Computed values

compound, symmetry, expt., method, remark, result
YNiAl, P-62m, "a = 7.039 Å (single crystal, single-crystal X-ray diffraction)", MS2, -, unit cell dimension a 6.918 Å; lattice parameter c 3.887 Å
orthorhombic NaNO₂, Imm2, "a = 3.518, b = 5.382, c = 5.535 Å (120 K, on the paper's own axes)", vdW-DF-cx, -, unit cell dimension a 3.580 Å; cell parameter along the b axis 5.467 Å; lattice parameter c 5.594 Å
hexagonal K₃SmGa₃B₁₂S₁₂I, P6₃22, "a = 12.921, c = 9.318 Å (293 K, diffraction)", AM05, -, unit cell dimension a 13.010 Å; lattice parameter c 9.225 Å
K2FeGe3Se8, P21, -, HSEsol, -, unit cell dimension a 7.422 Å; cell parameter along the b axis 12.458 Å; lattice parameter c 17.571 Å; β angle 97.23 degrees
CsCl-type ScAl, -, "a = 3.45 Å (CsCl type, 298 K)", r2SCAN, -, unit cell dimension a 3.370 Å
orthorhombic CsCdAuS₂, Cmme, "a = 6.583, b = 14.055, c = 6.037 Å (diffraction, on the paper's own axes)", PBE, -, unit cell dimension a 6.840 Å; cell parameter along the b axis 14.197 Å; lattice parameter c 6.219 Å
CaB3O3(OH)5·4H2O, P21/c, -, PBEsol, -, unit cell dimension a 8.156 Å; cell parameter along the b axis 11.949 Å; lattice parameter c 10.465 Å; β angle 114.14 degrees
CsVO3, Pbcm, "a = 5.393, b = 12.249, c = 5.786 Å (diffraction, on the paper's own axes)", B3LYP, it relaxed far from the starting structure, unit cell dimension a 6.051 Å; cell parameter along the b axis 13.713 Å; lattice parameter c 5.704 Å
Cd12Ge17B8O58, P-4, "a = 14.928, c = 4.697 Å (293 K, diffraction)", LAK, -, unit cell dimension a 15.112 Å; lattice parameter c 4.747 Å
tetragonal BaCuTeF, P4/nmm, "a = 4.43, c = 9.371 Å (cell quoted from ICSD entry 245624)", optB86b-vdW, -, unit cell dimension a 4.418 Å; lattice parameter c 9.255 Å
C14 ScFe₂, -, "a = 4.954, c = 8.104 Å (powder, energy-dispersive XRD at zero pressure)", r2SCAN, -, unit cell dimension a 4.988 Å
γ-Ag2WO4, Fd-3m, a = 9.35 Å (powder), r2SCAN+D3, D3 may have made this false, unit cell dimension a 9.296 Å